In the lab, TiSrO3 (Pm-3m) shows a band gap of 3.2 eV (cubic perovskite). GW (G0W0@PBE) gives cubic TiSrO3 [No. 221] (remark: doubtful: the step to a band edge, which was taken from another method's bands, may not hold here) a computed band gap E_g of 3.20 eV. As measured, Ba0.5Sr0.5TiO3 (alloy, Pm-3m) has an optical gap of 3.2 eV (film, spin-coated at 8000 rpm on Si, annealed at 850 C, Tauc plot from reflectance). PBEsol predicts that ordered Ba0.5Sr0.5TiO3 [No. 160] has a computed band gap E_g of 2.05 eV. LDA predicts that CuYKO3 [No. 44] (on the lattice of KScCuO3) has a computed band gap E_g of 0.00 eV. In the lab, Al2Au (Fm-3m) shows a band gap of 0 eV (a metal, no gap). WC gives purple plague (Al2Au) [No. 225] a computed band gap E_g of 0.00 eV. LDA predicts that Ge2As2O5 [No. 164] (on the lattice of Ge2Sb2O5) has a computed band gap E_g of 0.00 eV. vdW-DF-cx gives HgMnRb2F6 [No. 225] a computed band gap E_g of 0.00 eV. revPBE gives Ti3Ca2BaO9 [No. 65] (on the lattice of BaSr2Ti3O9) a computed band gap E_g of 1.71 eV. GW (G0W0@PBE) gives KNbO3 [Pm-3m] (-0.8% uniaxial strain along [111]) a computed band gap E_g of 2.40 eV. Measurements on unstrained HfSe2 (P-3m1) find a band gap of 1.0 eV (295 K, scanning tunnelling spectroscopy). PBE+D3(BJ) gives CdI2-type HfSe2 (+0.8% uniaxial strain along [11-20]) a computed band gap E_g of 0.27 eV. TASK predicts that ordered Al0.75Ga0.25P [No. 8] (+2.4% uniaxial strain along [010]) has a computed band gap E_g of 2.33 eV. PBEsol gives Nb2TaP3 [No. 8] a computed band gap E_g of 0.00 eV. Experimentally, NaI (Fm-3m) has a band gap of 5.9 eV (300 K, Tl-activated scintillator). PBE0 predicts that B1 NaI has a computed band gap E_g of 5.65 eV. When unstrained In0.5Ga0.5P (phase not stated) is measured, the band gap is 1.8 eV. GW (G0W0@PBE) predicts that ordered In0.5Ga0.5P [No. 156] (+0.8% biaxial strain in the (0001) plane) has a computed band gap E_g of 1.18 eV. Measurements on FeNbSb (F-43m) find a band gap of 0.51 eV (at an unstated temperature, from high-temperature transport measurements). PBEsol predicts that FeNbSb half-Heusler has a computed band gap E_g of 0.53 eV. Measurements on Cd0.2Zn0.8Se (alloy, zincblende, F-43m) find a band gap of 2.37 eV (film, 300 K, spectroscopic ellipsometry). PBEsol gives CdZn4Se5 [I-4m2] (-2% biaxial strain in the (100) plane) a computed band gap E_g of 0.96 eV. PBE+D3(BJ) predicts that Al2NP [No. 160] (+1.5% biaxial strain in the (0001) plane, other dimensions held) has a computed band gap E_g of 0.00 eV.